First-principles data

With PET-MAD-S 1.6+D3(BJ) (machine-learned potential), we obtain for GeTi3O8 [C2/m, no. 12] a volume of 10.1 Å³ per atom.
With PBE, we obtain for Si3Se2O4 [C2, no. 5] an electron effective mass of 0.45 electron masses.
Calculations on In2GaAlSe6 [R3] with PBEsol yield a density of 5.747 g/cm³, a mean distance to the nearest neighbour of 2.586 Å, a lattice constant a of 6.688 Å, a lattice constant c of 17.91 Å and a mean distance from the Se site to its first shell of neighbours of 2.621 Å.
With r²SCAN, we obtain for cubic perovskite CsCdF3 [Pm-3m] (+2% biaxial strain in the (001) plane, other dimensions held) an electron effective mass of 0.43 electron masses.
With rSCAN, we obtain for a 2D form of MoSe2 (molybdenum diselenide) (remark: doubtful: it includes the strain energy of another functional's geometry) a formation energy of -0.64 eV per atom.
Calculations on rhombohedral antimony (relaxed from R-3m) with LDA (remark: doubtful: it includes the strain energy of another functional's geometry) yield an energy relative to the Pm-3m structure of -12.22 meV/atom.
With vdW-DF, we obtain for palmierite-type strontium orthovanadate (under uniaxial strain of -1.2% in the [0001] direction) a theoretical smallest direct gap of 3.653 eV. Experimentally, unstrained Sr3V2O8 (R-3m) has a band gap of 3.75 eV (powder, UV-vis diffuse reflectance).
Calculations on eta carbide (Fe2C) ((100) plane strained biaxially by +3%) with PBEsol yield a longest distance from C to its first shell of neighbours of 1.938 Å and a strain normal to the (100) plane of -3.098 %.
With rigid-ion Morse (force field), we obtain for ordered Mg2Sn0.5Si0.5O4 [F-43m, no. 216] a shear modulus (Hill average) of 57.57 GPa, a Young's modulus (Hill average) of 153.1 GPa, an elastic constant C11 of 202.7 GPa, an elastic constant C12 of 122.7 GPa, an elastic constant C44 of 73.46 GPa and a Poisson's ratio (Hill average) of 0.329.
Calculations on YSc2In2N5 [Immm, no. 71] ((001) in-plane biaxial strain of +1.6%, no out-of-plane cell relaxation) with PBE (remark: without LO-TO splitting) yield a highest zone-center phonon of 553 cm⁻¹.
Calculations on ordered Hf0.5Ti0.5N [P-6m2, no. 187] with PBEsol yield an elastic constant C33 of 604.0 GPa, an elastic constant C44 of 105.5 GPa, a Poisson's ratio (Hill average) of 0.263, a longitudinal speed of sound in a polycrystal of 6.934 km/s, a transverse speed of sound in a polycrystal of 3.929 km/s and an elastic Debye temperature of 596.1 K.
Calculations on SrSn2 [P6/mmm, no. 191] (in the unit cell of SrGa2) with r²SCAN (remark: doubtful) yield a mean Fermi velocity of 6.503 10⁵ m/s.